ordered BeS0.5Se0.5 [P-4m2], -1% (100) biaxial strain
functional: PET-OMAD-S+D3(BJ) (machine-learned potential)
mean atomic volume: 14.8 Å³/atom

CaCdAsH [P63mc], +1.5% uniaxial strain along [11-20]
functional: DFT (LDA)
remark: doubtful
average high-frequency dielectric constant: 9.935
n∞ (orientational average): 3.152

AlBN2 [Pmn21]
functional: AK13
calculated bandgap: 5.51 eV

bcc sulphur hexafluoride [Im-3m]
functional: r²SCAN+D3(BJ)
lowest q = 0 optical phonon frequency ν_opt (minus sign if imaginary): -31.87 cm-1

Be2ZnCdS4 [Pc]
functional: DFT (PBEsol)
shear sound speed (polycrystalline): 3.210 km s⁻¹
Debye temperature ΘD from the average sound velocity: 410.4 K

SiTe2 (silicon ditelluride) [I-42d], ε = +1.6% along [001], all other strain components zero
functional: r²SCANh
calculated bandgap: 1.89 eV

YCdRbF6 [P312]
functional: DFT (r2SCAN)
lowest q = 0 optical phonon frequency ν_opt (minus sign if imaginary): 62.91 cm-1
average high-frequency dielectric constant: 1.971
n∞ (orientational average): 1.404
birefringence (ne − no): -0.059

BaSe3 [P-421m], +1.2% uniaxial strain along [100]
functional: DFT (PBEsol)
calculated lowest direct bandgap: 0.967 eV
measured: unstrained BaSe3 (P-421m): smallest direct gap 1.7 eV (powder, optical absorption edge)

GaSrAs [P3m1]
functional: PET-OMat-S+D3(BJ) (machine-learned potential)
incompressibility: 43 GPa

GaPtCaBa [R3m]
functional: DFT (PBEsol)
incompressibility: 23 GPa

Cu2AgNi [P2/m]
functional: EAM (force field)
lowest q = 0 optical phonon frequency ν_opt (minus sign if imaginary): 35.73 cm-1

InGa3Sb4 [P-4m2]
functional: DFT (PBEsol)
lowest q = 0 optical phonon frequency ν_opt (minus sign if imaginary): 38.21 cm-1
directionally averaged lattice thermal conductivity κL at 300 K: 12.67 W m-1 K-1
κL (⊥ c, 300 K): 13.80 W m-1 K-1
c-axis lattice thermal conductivity at 300 K: 10.41 W m-1 K-1
lattice thermal conductivity (κxx + κyy + κzz)/3 at 300 K with one isotope per element: 12.81 W m-1 K-1